When cubic KBiHf2O6 (#225) is calculated with DFT (PBE), the formation energy from the elements is -2.47 eV/atom.
When Cd6S3Te2Se (P31m) is calculated with DFT (PBE), the formation energy from the elements is -0.55 eV/atom.
We ran WC on cubic KSnF3 (#221) (remark: doubtful: it includes the strain energy of another functional's geometry) and found that its formation energy from the elements is -2.36 eV/atom.
When VRuSi (F-43m) is calculated with PET-OMat-S (machine-learned potential), the formation energy from the elements is -0.26 eV/atom.
When orthorhombic Ge2N2O (#36) is calculated with SevenNet-0+D3(BJ) (machine-learned potential), the formation energy from the elements is -0.65 eV/atom.
When orthorhombic BiPb2TaO6 (#25) is calculated with SevenNet-l3i5 (machine-learned potential), the formation energy from the elements is -1.70 eV/atom.
When tetragonal Ni5Li4Ga (#83) is calculated with PET-OMat-S (machine-learned potential), the formation energy from the elements is -0.05 eV/atom.
When Ca2MnFeSi2 (P-4m2) is calculated with DFT (PBEsol), the formation energy from the elements is -0.42 eV/atom.
When Pt3Ga (Pm-3m) is measured, the formation enthalpy is -0.428 eV/atom (powder, direct synthesis calorimetry at 1373 K). We ran DFT (PBE) on L12 Pt3Ga (#221) and found that its formation energy from the elements is -0.43 eV/atom.
When orthorhombic Li3SnC2 (#44) is calculated with DFT (PBE), the formation energy from the elements is 0.44 eV/atom.
When orthorhombic LiTi2N3 (#63) is calculated with revPBE (remark: doubtful: it includes the strain energy of another functional's geometry), the formation energy from the elements is -1.25 eV/atom.
We ran DFT-LDA on hexagonal CoVTe4 (#187) (remark: doubtful: it includes the strain energy of another functional's geometry) and found that its formation energy from the elements is -0.20 eV/atom.
We ran DFT (PBE) on monoclinic Bi2ScFeO6 (#8) and found that its formation energy from the elements is -1.75 eV/atom.
When tetragonal Ti2AgCu (#99) is calculated with DFT (PBEsol) (remark: doubtful: it includes the strain energy of another functional's geometry), the formation energy from the elements is -0.08 eV/atom.
When hexagonal WVSe4 (#187) is calculated with r2SCAN meta-GGA (remark: doubtful: it includes the strain energy of another functional's geometry), the formation energy from the elements is -0.73 eV/atom.
When monoclinic AgBiO2 (#11) is calculated with r2SCAN meta-GGA (remark: doubtful: it includes the strain energy of another functional's geometry), the formation energy from the elements is -0.89 eV/atom.
When cubic PbCaTiSnO6 (#216) is calculated with DFT (PBEsol), the formation energy from the elements is -2.32 eV/atom.
We ran DFT (PBEsol) on monoclinic LaLuSi2O7 (#5) and found that its formation energy from the elements is -3.29 eV/atom.
When TiZrS2Se2 (P-3m1) is calculated with PBE+D3(BJ), the formation energy from the elements is -1.33 eV/atom.
We ran DFT (PBE) on AuGaO3 (C2/c) and found that its formation energy from the elements is -0.84 eV/atom.
We ran LAK on hexagonal NiGe (#194) (remark: doubtful: it includes the strain energy of another functional's geometry) and found that its formation energy from the elements is -0.09 eV/atom.
When tetragonal Th2Ag (#140) is calculated with PET-OMat-S (machine-learned potential), the formation energy from the elements is -0.08 eV/atom.
When monoclinic PdNi3Si4 (#6) is calculated with r²SCAN+rVV10, the formation energy from the elements is -0.48 eV/atom.
We ran SevenNet-0 (machine-learned potential) on monoclinic ordered AgGa0.5Al0.5O2 (#7) and found that its formation energy from the elements is -1.56 eV/atom.